Calculated properties

Within HSE06, the (10-11) surface of SnPd6La2 (P-3m1) (3.9 Å film) (remark: doubtful: it includes the strain energy of another functional's geometry) is found to have an E_surf of 1.1 J/m2.
PtNiTa4 (I422) was studied in PBEsol+DMFT, where its theoretical band gap Eg equals 0.0 eV.
Within mBEEF, lead on the phosphorus site (site 1 of 2) in calcium monophosphide (P-62m) (1 in 18) (remark: doubtful) is found to have a total spin magnetic moment of the cell of 0.500 Bohr magnetons and a highest spin moment of any atom of 0.099 Bohr magnetons.
Within PBEsol, AlNi3YB (P6/mmm) is found to have an electronic DOS in a window of about ±0.4 eV centered on the Fermi energy of 0.607 states/eV per atom.
Within LDA, KNi2Se2 (I4/mmm) is found to have a theoretical band gap Eg of 0.0 eV. Experimentally, it has a band gap of 0 eV (a metal, no gap).
Neutral interstitial carbon in AlGa3Ni3Pd (R3) (32-atom cell) was studied in MS1, where its electronic DOS in a window of about ±0.4 eV centered on the Fermi energy equals 0.248 states/eV per atom.
Within optB88-vdW, a two-dimensional structure of Ta2ZrHfSe8 (C2/m) (2 layers) is found to have an electronic DOS in a window of about ±0.2 eV centered on the Fermi energy of 0.383 states/eV per atom.
Within HSE06, sulfur on the chlorine site in NbRb2Cl6 (Fm-3m) (1 in 24) (remark: doubtful: the cells may be in different spin or electronic states, so their differences needn't come from the stated change) is found to have a ΔE_sub of 0.0 eV.